compound & symmetry & system & theory & remark & result & experiment \\
\hline
Tb2RhAl3 & R-3m & (02-21) surface & r²SCAN & - & γ_surf 1.4 J/m^2 & - \\
Mg3Se2S & Cc & - & HSE06 & - & calculated band gap 3.8 eV & - \\
Ba2Mg3F10 & C2/m & - & r²SCAN & - & calculated band gap 8.2 eV & - \\
Ca3Au & Pm-3m & - & r²SCAN & - & volume 30 Å³ per atom & Ca3Au (Pnma): volume 33.03 Å³/atom (diffraction) \\
Fe8Al2Si & C2/m & - & r²SCAN & - & K0 150 GPa & - \\
Bi2S3 & Pnma & - & DD-RSH-CAM with spin-orbit coupling & - & calculated band gap 1.4 eV & optical gap 1.26 eV (at room temperature, by diffuse reflectance, on a powder) \\
PbMg(CO3)2 & R-3 & - & r²SCAN+rVV10 & - & formation enthalpy -1.9 eV per atom & - \\
Sr2PbO4-type Cd2SnO4 & - & - & r²SCAN & - & formation enthalpy -1.5 eV per atom & - \\
CaMgTl & P-62m & - & r²SCAN & - & ratio of the second-largest to the largest principal plasma energy 0.46; solar-weighted absorptance of a planar surface 36 %; luminous transmittance in daylight (10 nm film) 26 %; negative of the ratio of the real to the imaginary part of the permittivity at 300 nm 1.0126; reflectivity R(λ = 300 nm) 58 %; polarization-dependent reflectance difference (300 nm) 2 points & - \\
Ti4Co25 & I-43m & - & r²SCAN & - & volume 11 Å³ per atom & - \\
Sr3Sn2O7 & Cmc21 & - & strained cells' stresses (r²SCAN) & - & longitudinal elastic constant cl (input to AMSET) 224 GPa & - \\
Al2BiAs & I-42d & - & G0W0 from r²SCAN (with r²SCAN's spin-orbit coupling added) & - & calculated minimum direct band gap (G0W0+SOC) 1.33 eV; calculated energy difference between the lowest direct and fundamental quasiparticle gaps (G₀W₀ including spin–orbit coupling) 0.00 eV & - \\
LiInSe2 & Pna2_1 & - & an optimally tuned hybrid with spin-orbit coupling & - & calculated band gap 3.1 eV & band gap 2.83 eV (300 K, UV-vis-NIR transmission) \\
Y2ZnAl3 & Cmce & spin-unpolarized & r²SCAN & - & theoretical density 4.31 g cm⁻³; energy of cohesion 3.96 eV per atom; density of states at the Fermi level 0.474 per eV per atom & - \\
Ag2GeS3 & P2_1/c & (001) face & r²SCAN & - & γ_surf 0.2 J/m^2 & - \\
P & P-1 & (01-1) face & r²SCAN+rVV10 & - & γ_surf 0.1 J/m^2 & - \\
D024 HfPt3 & P6_3/mmc & - & Ziman's formula (on r²SCAN's electron-phonon coupling, with PBEsol's spin-orbit correction) & - & phonon-limited TCR at 300 K (r2SCAN, including any SOC correction) 0.351 % per K & - \\
chalcopyrite BeSnAs2 & - & temperature: 900, bands: hse06, carriers: holes, doping: 19 & strained cells' stresses (r²SCAN+rVV10) & - & longitudinal elastic constant cl (input to AMSET) 132 GPa & - \\
Cu2GaAlS4 & I-4 & temperature: 300, mass of: Al, mass: 69.7 & Boltzmann equation in the hybrid HSE06, with Al's mass set to 69.7 & - & average lattice thermal conductivity at 300 K from the Boltzmann transport equation (HSE06, mass of one element changed) 8.81 W/(m K); maximum directional κ_lat at T = 300 K from the phonon BTE with HSE06 force constants and an artificial mass for one element 9.41 W/(m K); lattice thermal conductivity along the least conductive direction at 300 K (BTE, HSE06, atomic mass of one element changed) 8.51 W/(m K); ratio of maximum to minimum directional lattice thermal conductivity at 300 K from the Boltzmann transport equation with HSE06 and a modified atomic mass for one element 1.11; average isotopically pure lattice thermal conductivity at 300 K (BTE, HSE06, atomic mass of one element changed) 8.85 W/(m K); mean relative phonon linewidth at 300 K (BTE, HSE06, one element's mass changed) 3.34 % & - \\
Ba2GeS4 & Pnma & - & r²SCAN & - & magnetic moment 0.0 Bohr magnetons per atom & - \\
BaAg4Te3 & P4/mmm & - & AMSET (on HSE06's bands) & - & electron mobility in the photodiode 97.1 cm2/V·s; hole drift mobility in the photodiode 25.6 cm2/V·s & - \\
Ti4TaC4 & C2/m & (001) face & r²SCAN & - & γ_surf 2.4 J/m^2 & - \\
D023 HfAl3 & - & - & r²SCAN & - & root mean square Fermi velocity 7.30 10⁵ m/s; ωp (E ∥ a) 5.08 eV; intraband plasma frequency for b-axis polarisation 5.08 eV; plasma frequency along the c axis 3.67 eV & - \\
SrCaZn & Pnma & - & r²SCAN & the magnetic order is undecided & largest atomic magnetic moment 0.04 μ_B; net magnetization 0.02 T; magnitude of the spin polarization at the Fermi level 11 % & - \\
Sr4SiP4 & P-43n & - & a fit to the RPA's screening (on r²SCAN's bands) & - & inverse screening length 1.20 Å⁻¹ & - \\
Nd6TbSe8 & Fm-3m & - & r²SCAN & - & volume 28 Å³ per atom & - \\
Ni2FeO2(BO3) & Pbam & - & r²SCAN+U & - & K0 191 GPa & - \\
HgBi2 & P-3m1 & (01-11) face & PBEsol & - & workfunction 4.2 eV & - \\
LiMg2Ag2 & Cmcm & (010) surface & r²SCAN & - & γ_surf 0.8 J/m^2 & - \\
Fe5Co6Ge & Immm & - & r²SCAN, from the Fermi surface & - & average plasma frequency ωp 5.11 eV & - \\
Ba3V4O13 & C2/c & - & r²SCAN+U & - & formation enthalpy -2.8 eV per atom & - \\
Ag2CuCoO4 & P2/m & - & r²SCAN+U+rVV10 & - & largest atomic magnetic moment 0.94 μ_B; net magnetization 0.00 T; magnetic energy difference ΔE = E_other − EFM (lowest-energy other order) -37 meV per magnetic atom & - \\